SevenNet-l3i5 (machine-learned potential) run on lithium metagermanate (Li2GeO3) [Cmc21, No. 36], (110) slab, film 9.5 angstroms in thickness finished: specific surface energy = 0.87 J/m^2
PBE+D3(BJ) run on PbZnTe2 [P63mc, No. 186], 2D sheet, number of layers: 1 finished: ⟨d_NN⟩ = 2.768 Å, thickness between the outermost atoms = 5.221 Å, a-axis lattice constant = 4.327 Å
PW91 run on ordered Hf0.5Ti0.5O2 [I41md, No. 109], (110) slab, film 9.4 angstroms in thickness finished: E_vac − E_CBM = 4.81 eV
DFT (PBEsol) run on epsilon-nickel nitride, (11-20) slab, film 11.5 angstroms in thickness finished: work function = 4.31 eV
DFT (PBE) run on Ta2NbRu3 [P4/mmm, No. 123] finished: formation enthalpy = -0.30 eV per atom
DFT (PBE) run on Si6C5Ge [R3, No. 146], neutral Si-site vacancy (site 1 of 4), calculated in a cell of 24 atoms (remark: doubtful: the moment doesn't fit the electron count, so bands are partly filled on this k-mesh) finished: total magnetic moment per cell = 1.453 Bohr magnetons, largest local magnetic moment (spin contribution) = 0.109 Bohr magnetons
DFT (r2SCAN) run on In2TeP [R-3m, No. 166], Cl dopant on a P site, site fraction 1/7 finished: DOS near E_F (about ±0.4 eV) = 0.256 states/eV per atom
MACE-MPA-0 (machine-learned potential) run on Ru2PAs [Pmc21] finished: G_H = 56.26 GPa, isotropic Young's modulus in the Voigt–Reuss–Hill (VRH) scheme = 151.5 GPa
DFT (PBEsol) run on CoNi3Si4 [Pm], neutral Co-on-Si antisite (site 1 of 4), 32-atom cell finished: DOS near E_F (about ±0.4 eV) = 0.417 states/eV per atom, spin polarization around the Fermi energy = -19.65 %, total magnetic moment per cell = 2.333 Bohr magnetons, largest local magnetic moment (spin contribution) = 1.605 Bohr magnetons
DFT (r2SCAN) run on cubic double perovskite barium iron molybdate finished: DOS near E_F (about ±0.4 eV) = 0.193 states/eV per atom, spin polarization around the Fermi energy = -98.91 %, largest local magnetic moment (spin contribution) = 3.888 Bohr magnetons [measured: ordered moment = 4.1 μB (for Fe, 10 K, neutron powder diffraction)]
DFT (PBEsol) run on manganese selenide (MnSe) [R-3m, No. 166] finished: a-axis lattice constant = 3.754 Å, length of lattice vector c = 9.142 Å
revPBE run on AuIn2Sn2 [C2/m, No. 12], (001) slab, film 12.7 angstroms in thickness (remark: doubtful: it includes the strain energy of another functional's geometry) finished: specific surface energy = 0.25 J/m^2